Relaxed structures from a DFT study of interstitial Mn in PbS (Fm-3m)

They can include metastable forms and reference structures, such as a clean host or a free molecule. Learned potentials proposed many of the starting structures, and made any amorphous part.

A periodic cell (MnPb27S27, charge +1, net moment 6 μB), relaxed in DD-RSH-CAM:
55
Lattice="8.9129 0 -8.9129 0 8.9129 -8.9129 8.9129 8.9129 0" pbc="T T T"
Pb 14.837 17.79 -14.864
S 8.914 8.913 -14.847
S 11.947 11.992 -14.797
S 14.838 14.785 -14.814
Mn 13.378 13.45 -13.35
S 8.999 5.94 -11.892
S 11.885 8.847 -11.866
Pb 8.912 8.906 -11.897
S 5.968 9.004 -11.859
S 8.877 11.859 -11.872
S 14.819 11.985 -11.924
S 11.924 14.8 -11.896
Pb 8.916 14.859 -11.874
Pb 11.875 17.791 -11.905
Pb 11.653 11.643 -11.668
Pb 6.226 6.181 -11.601
S 11.892 5.943 -8.977
S 8.913 2.979 -8.91
Pb 8.909 5.948 -8.919
S 2.981 8.914 -8.909
Pb 5.929 8.909 -8.914
S 8.925 8.934 -8.902
Pb 11.871 8.9 -8.931
S 14.867 8.914 -8.9
S 5.956 11.858 -8.948
Pb 8.905 11.882 -8.917
S 11.876 11.857 -8.873
Pb 14.855 11.869 -8.923
Pb 5.952 14.858 -8.912
S 8.917 14.862 -8.912
Pb 11.867 14.852 -8.929
S 5.939 5.94 -8.83
Pb 11.605 6.159 -6.221
Pb 6.16 11.647 -6.175
Pb 8.902 2.954 -5.959
S 2.96 5.998 -5.951
Pb 2.947 8.903 -5.964
Pb 8.895 8.902 -5.956
S 11.873 8.994 -5.957
S 8.956 11.857 -5.951
Pb 8.899 14.852 -5.961
S 5.96 2.913 -5.948
Pb 2.986 2.988 -5.925
Pb 5.903 5.908 -5.912
S 8.848 5.94 -5.937
S 5.957 8.841 -5.942
S 2.965 2.923 -2.955
Pb 5.908 2.996 -3.002
Pb 3.003 5.907 -3.011
Pb 5.942 8.909 -2.97
S 8.925 8.914 -2.962
Pb 8.905 11.869 -2.971
S 5.971 6 -2.946
Pb 2.956 2.956 -0.013
Pb 8.9 8.9 -0.014
